Q: What does MACE-MPA-0 (machine-learned potential) give for As4 Hg1 S1 Sc4 (R3m) (remark: without LO-TO splitting)?
A: The maximum zone-center phonon frequency (no LO-TO splitting) is 346 cm-1.

Q: What does HSE06 give for tetragonal YPt$_{3}$Ge (#99) (remark: without LO-TO splitting)?
A: The maximum zone-center phonon frequency (no LO-TO splitting) is 300 cm-1.

Task: estimate the PBEsol result for hexagonal CaAg$_{3}$Si$_{2}$ (#191) (remark: without LO-TO splitting).
Answer: maximum zone-center phonon frequency (no LO-TO splitting) 294 cm-1

Task: estimate the PET-OMat-S (machine-learned potential) result for trigonal AlPbP (#156) (remark: without LO-TO splitting).
Answer: maximum zone-center phonon frequency (no LO-TO splitting) 441 cm-1

Task: estimate the HSE06 result for β-BeO (+2% uniaxial strain along [110]) (remark: without LO-TO splitting).
Answer: maximum zone-center phonon frequency (no LO-TO splitting) 996 cm-1
In experiments on unstrained BeO (bromellite, P63mc), the highest zone-centre phonon is 1097 cm⁻¹ (Raman).

Task: estimate the r²SCAN result for orthorhombic Ca$_{2}$Pd$_{4}$SiGeP$_{2}$ (#38) (remark: without LO-TO splitting).
Answer: maximum zone-center phonon frequency (no LO-TO splitting) 415 cm-1

Q: What does HSE06 give for trigonal TiNb$_{2}$Si$_{2}$C$_{5}$ (#156) (on the lattice of ZrNb2Si2C5) (remark: without LO-TO splitting)?
A: The maximum zone-center phonon frequency (no LO-TO splitting) is 756 cm-1.

Task: estimate the r²SCAN+D3(BJ) result for monoclinic PS (#15) (at 4 GPa) (remark: without LO-TO splitting).
Answer: maximum zone-center phonon frequency (no LO-TO splitting) 481 cm-1

Q: What does PET-OMAD-S (machine-learned potential) give for tetragonal WTaPd$_{4}$ (#123) (remark: without LO-TO splitting)?
A: The maximum zone-center phonon frequency (no LO-TO splitting) is 209 cm-1.

Task: estimate the MACE-MPA-0 (machine-learned potential) result for trigonal Ti$_{5}$WC$_{3}$ (#156) (remark: without LO-TO splitting).
Answer: maximum zone-center phonon frequency (no LO-TO splitting) 573 cm-1

Q: What does PBEsol give for Sc4GeO8 (C2/m) (on the lattice of Ga4GeO8) (remark: without LO-TO splitting)?
A: The maximum zone-center phonon frequency (no LO-TO splitting) is 772 cm-1.

Task: estimate the MACE-MPA-0 (machine-learned potential) result for rhombohedral Ti$_{3}$Mo$_{2}$ (#166) (+2% biaxial strain in the (0001) plane, other dimensions held) (remark: without LO-TO splitting).
Answer: maximum zone-center phonon frequency (no LO-TO splitting) 212 cm-1

Task: estimate the PET-OMat-S+D3(BJ) (machine-learned potential) result for tetragonal RbBaBi (#129) (remark: without LO-TO splitting).
Answer: maximum zone-center phonon frequency (no LO-TO splitting) 93 cm-1

Task: estimate the MACE-MPA-0 (machine-learned potential) result for tetragonal Co$_{3}$CuAl$_{2}$ (#99) (+3% biaxial strain in the (001) plane) (remark: without LO-TO splitting).
Answer: maximum zone-center phonon frequency (no LO-TO splitting) 293 cm-1

Task: estimate the r²SCAN+D3(BJ) result for rhombohedral CaTiO$_{3}$ (#161) (remark: without LO-TO splitting).
Answer: maximum zone-center phonon frequency (no LO-TO splitting) 842 cm-1

Q: What does PBEsol give for orthorhombic Si$_{2}$CGe (#42) (-1.6% uniaxial strain along [001]) (remark: without LO-TO splitting)?
A: The maximum zone-center phonon frequency (no LO-TO splitting) is 689 cm-1.

Q: What does r²SCAN give for tetragonal Ti$_{4}$IrAu (#123) (remark: without LO-TO splitting)?
A: The maximum zone-center phonon frequency (no LO-TO splitting) is 342 cm-1.

Task: estimate the HSE06 result for monoclinic GaScIn$_{2}$N$_{4}$ (#8) (-2% biaxial strain in the (100) plane) (remark: without LO-TO splitting).
Answer: maximum zone-center phonon frequency (no LO-TO splitting) 660 cm-1

Q: What does r²SCAN give for cubic PtAg$_{3}$ (#221) (+1% uniaxial strain along [001]) (remark: without LO-TO splitting)?
A: The maximum zone-center phonon frequency (no LO-TO splitting) is 176 cm-1.

Task: estimate the PBEsol result for Na2Pd3O4 (Immm) (remark: without LO-TO splitting).
Answer: maximum zone-center phonon frequency (no LO-TO splitting) 567 cm-1

Task: estimate the SevenNet-l3i5+D3(BJ) (machine-learned potential) result for monoclinic BaTiNb$_{2}$O$_{8}$ (#12) (remark: without LO-TO splitting).
Answer: maximum zone-center phonon frequency (no LO-TO splitting) 873 cm-1

Task: estimate the PBEsol result for orthorhombic ReIr$_{5}$ (#65) (+3% biaxial strain in the (001) plane, other dimensions held) (remark: without LO-TO splitting).
Answer: maximum zone-center phonon frequency (no LO-TO splitting) 180 cm-1

Task: estimate the r²SCAN+rVV10 result for MoO$_{3}$-II (+4.5% biaxial strain in the (001) plane) (remark: without LO-TO splitting).
Answer: maximum zone-center phonon frequency (no LO-TO splitting) 1035 cm-1
When unstrained MoO3 (orthorhombic alpha, Pnma) is measured, the highest zone-centre phonon is 994 cm⁻¹ (powder, micro-Raman).

Q: What does PBEsol give for hexagonal RbAcTe$_{2}$ (#194) (remark: without LO-TO splitting)?
A: The maximum zone-center phonon frequency (no LO-TO splitting) is 134 cm-1.